First-principles data

* SnIn₂Ag₂S₆ (C2/m, No. 12): r2SCAN shear modulus 19.5 GPa, Young's modulus 50.3 GPa, Poisson ratio 0.29, density 5.21 g/cm³, hydrostatic bulk modulus 22.9 GPa, universal anisotropy index 7.0
* NdAuSb2 (P4/nmm): r²SCAN+rVV10 shear modulus 32.6 GPa, Young's modulus 86.0 GPa, Poisson ratio 0.32, density 9.69 g/cm³, hydrostatic bulk modulus 77.9 GPa, universal anisotropy index 0.26
* MnCo2GaC (P4/mmm): r2SCAN shear modulus 82.8 GPa, Young's modulus 209 GPa, Poisson ratio 0.26, density 7.63 g/cm³, hydrostatic bulk modulus 144 GPa, universal anisotropy index 0.64
* Zn₂AgSr₈ (C2/m, No. 12): r2SCAN shear modulus 8.5 GPa, Young's modulus 21.9 GPa, Poisson ratio 0.29, density 3.52 g/cm³, hydrostatic bulk modulus 16.8 GPa, universal anisotropy index 0.68
* MnY₃O₆ (Cmc2₁, No. 36): r²SCAN+U shear modulus 68.6 GPa, Young's modulus 178 GPa, Poisson ratio 0.30, density 5.32 g/cm³, hydrostatic bulk modulus 149 GPa, universal anisotropy index 0.57
* half-Heusler BiCoHf: r2SCAN shear modulus 73.3 GPa, Young's modulus 186 GPa, Poisson ratio 0.27, density 12.7 g/cm³, hydrostatic bulk modulus 136 GPa, universal anisotropy index 0.26
* Zn₂NbTi₃ (P4/mmm, No. 123): r2SCAN shear modulus 43.3 GPa, Young's modulus 115 GPa, Poisson ratio 0.33, density 6.24 g/cm³, hydrostatic bulk modulus 111 GPa, universal anisotropy index 2.4
* Ru₂MgSc₃ (P4/mmm, No. 123): r2SCAN shear modulus 43.4 GPa, Young's modulus 111 GPa, Poisson ratio 0.28, density 5.29 g/cm³, hydrostatic bulk modulus 80.7 GPa, universal anisotropy index 0.51
* ZrPt7Ge2 (I4/mmm): r2SCAN shear modulus 73.5 GPa, Young's modulus 198 GPa, Poisson ratio 0.34, density 16.2 g/cm³, hydrostatic bulk modulus 211 GPa, universal anisotropy index 0.34
* InAg₄La (F4̄3m, No. 216): r2SCAN shear modulus 33.8 GPa, Young's modulus 89.1 GPa, Poisson ratio 0.32, density 8.96 g/cm³, hydrostatic bulk modulus 82.8 GPa, universal anisotropy index 0.26
* CrIn₂SrF₈ (P1̄, No. 2): r²SCAN+U shear modulus 23.4 GPa, Young's modulus 58.8 GPa, Poisson ratio 0.26, density 4.79 g/cm³, hydrostatic bulk modulus 31.0 GPa, universal anisotropy index 2.6
* Y2Co3Ga9 (Cmcm): r2SCAN shear modulus 75.9 GPa, Young's modulus 188 GPa, Poisson ratio 0.24, density 7.56 g/cm³, hydrostatic bulk modulus 121 GPa, universal anisotropy index 0.07
* Ru2O5 (C2/m): r2SCAN shear modulus 57.3 GPa, Young's modulus 149 GPa, Poisson ratio 0.30, density 5.38 g/cm³, hydrostatic bulk modulus 93.3 GPa, universal anisotropy index 3.1
* melilite-type V₂CoK₂O₇: r²SCAN+U shear modulus 18.8 GPa, Young's modulus 49.1 GPa, Poisson ratio 0.30, density 2.92 g/cm³, hydrostatic bulk modulus 39.7 GPa, universal anisotropy index 0.37
* AlRu₂La₂ (C2/c, No. 15): r2SCAN shear modulus 29.8 GPa, Young's modulus 79.9 GPa, Poisson ratio 0.34, density 7.56 g/cm³, hydrostatic bulk modulus 77.1 GPa, universal anisotropy index 0.77
* Ni₂MgO₃ (Immm, No. 71): r²SCAN+U shear modulus 117 GPa, Young's modulus 294 GPa, Poisson ratio 0.25, density 5.72 g/cm³, hydrostatic bulk modulus 197 GPa, universal anisotropy index 0.03
* Zn₄Ag₄Ba₃ (Immm, No. 71): r2SCAN shear modulus 8.9 GPa, Young's modulus 24.7 GPa, Poisson ratio 0.40, density 6.30 g/cm³, hydrostatic bulk modulus 38.3 GPa, universal anisotropy index 0.77
* MoRh6In (P4/mmm): r2SCAN shear modulus 123 GPa, Young's modulus 317 GPa, Poisson ratio 0.28, density 11.8 g/cm³, hydrostatic bulk modulus 244 GPa, universal anisotropy index 0.30
* AsP₃ (Cm, No. 8): r²SCAN+rVV10 shear modulus 26.7 GPa, Young's modulus 62.7 GPa, Poisson ratio 0.18, density 3.08 g/cm³, hydrostatic bulk modulus 17.4 GPa, universal anisotropy index 9.2
* FePO4 (Cmcm): r²SCAN+U shear modulus 72.9 GPa, Young's modulus 180 GPa, Poisson ratio 0.23, density 3.85 g/cm³, hydrostatic bulk modulus 104 GPa, universal anisotropy index 0.35; vs experiment: density 3.86 g/cm³ (ε, average of three determinations, metastable high-pressure phase, crystal structure), bulk modulus 104 GPa (high-pressure neutron powder diffraction)
* SnNiCoTi (F4̄3m, No. 216): r2SCAN shear modulus 69.9 GPa, Young's modulus 183 GPa, Poisson ratio 0.31, density 8.39 g/cm³, hydrostatic bulk modulus 162 GPa, universal anisotropy index 1.0
* Ca2GaSnN (P21/m): r2SCAN shear modulus 34.0 GPa, Young's modulus 83.9 GPa, Poisson ratio 0.23, density 4.20 g/cm³, hydrostatic bulk modulus 50.8 GPa, universal anisotropy index 0.48
* Al₅Pd₂Ca (Immm, No. 71): r2SCAN shear modulus 43.9 GPa, Young's modulus 113 GPa, Poisson ratio 0.29, density 4.43 g/cm³, hydrostatic bulk modulus 88.6 GPa, universal anisotropy index 0.14
* WCrP2 (Pmc21): r2SCAN shear modulus 124 GPa, Young's modulus 291 GPa, Poisson ratio 0.17, density 9.01 g/cm³, hydrostatic bulk modulus 146 GPa, universal anisotropy index 0.38